First-principles data

When unstrained GeO2 (rutile, P42/mnm) is measured, the band gap is 4.68 eV (10 K, optical absorption).
Q: What does PBE+D3(BJ) give for rutile GeO2 in P4_2/mnm (-3.6% biaxial strain in the (001) plane, other dimensions held)?
A: The calculated minimum direct band gap is 2.246 eV.